| Compound | Symmetry | Case | Functional | Volume [Å³/atom] | experiment |
|---|---|---|---|---|---|
| orthorhombic Fe$_{3}$Co$_{2}$Ni$_{7}$ | Pmmm, No. 47 | -2% (001) biaxial strain | EAM (force field) | 11.0 | - |
| cubic barium bismuth oxide (BaBiO$_{3}$) | Pm-3m, No. 221 | - | PBEsol | 16.5 | BaBiO3 (C2/m): volume 16.35 Å³/atom (diffraction) |
| cubic platinum monogermanide (PtGe) | F-43m, No. 216 | - | PBE | 22.3 | PtGe (Pnma): volume 16.08 Å³/atom (diffraction) |
| orthorhombic TaNbN$_{2}$ | Pmm2, No. 25 | -1.2% (100) biaxial strain | PBE | 10.7 | - |
| tetragonal Mn$_{3}$Zn$_{2}$Ga | P4/mmm, No. 123 | - | PET-OMat-S (machine-learned potential) | 13.6 | - |
| orthorhombic SnGeO$_{4}$ | Cmmm, No. 65 | - | PBE | 11.2 | - |
| h-ScN | P63/mmc | started as wurtzite | LAK | 13.8 | ScN (Fm-3m): volume 11.46 Å³/atom (diffraction) |
| InGaAl2O6 | Cm | +1.5% biaxial strain in the (010) plane | PBEsol | 11.1 | - |
| orthorhombic sodium metagermanate (Na$_{2}$GeO$_{3}$) | Cmc2$_{1}$, No. 36 | under 15 GPa pressure | AM05 | 11.7 | Na2GeO3 (Cmc21) at ambient pressure: volume 13.83 Å³/atom (diffraction) |
| trigonal titanium(IV) oxide (TiO$_{2}$) | P3$_{1}$21, No. 152 | - | rigid-ion Morse (force field) | 19.2 | TiO2 (P42/mnm): volume 10.40 Å³/atom (diffraction) |
| tetragonal CdZn$_{2}$Te$_{3}$ | I-4m2, No. 119 | - | r2SCAN+D3(BJ)-ATM | 30.3 | - |
| monoclinic Hf$_{3}$Zr$_{3}$N$_{4}$O$_{6}$ | Cm, No. 8 | ε_[010] = +2%, uniaxial | PET-MAD-S 1.6 (machine-learned potential) | 14.2 | - |
| Cs3BrI2 | C2/m | - | PBE+D3(BJ) | 46.1 | - |
| tetragonal KLiHI | P4mm, No. 99 | +1.5% (100) biaxial strain | PBE | 29.1 | - |
| tetragonal SnHfO$_{4}$ | I4$_{1}$/a, No. 88 | - | MACE-MPA-0 (machine-learned potential) | 11.6 | - |
| L12 AgAu$_{3}$ | - | - | BLYP | 19.7 | - |
| tetragonal GeSi$_{3}$ | P-4m2, No. 115 | - | PBE | 21.1 | - |
| cinnabar-type mercury(II) telluride | - | under 2 GPa pressure | MACE-MPA-0 (machine-learned potential) | 31.0 | HgTe (F-43m) at ambient pressure: volume 34.01 Å³/atom (diffraction) |
| tetragonal Be$_{12}$Ti | I4/mmm, No. 139 | +2.25% (100) biaxial strain | MACE-MPA-0 (machine-learned potential) | 8.9 | - |
| hexagonal MnRh$_{6}$Co | P-6m2, No. 187 | ε_[1-100] = -3.6%, uniaxial | MACE-MPA-0 (machine-learned potential) | 13.5 | - |
| IrCu | P-6m2 | -1.5% uniaxial strain along [1-100] | PET-MAD-S 1.6 (machine-learned potential) | 13.1 | - |
| orthorhombic Er$_{2}$YCo | Pnma, No. 62 | - | PBE | 25.1 | - |
| B7N4P3 | R3m | -1.5% biaxial strain in the (0001) plane | PET-MAD-S 1.6 (machine-learned potential) | 8.1 | - |
| tetragonal SrAg$_{2}$Si$_{2}$ | I4/mmm, No. 139 | -1% (001) biaxial strain | PET-OMAD-S (machine-learned potential) | 19.3 | unstrained SrAg2Si2 (I4/mmm): volume 20.11 Å³/atom (diffraction) |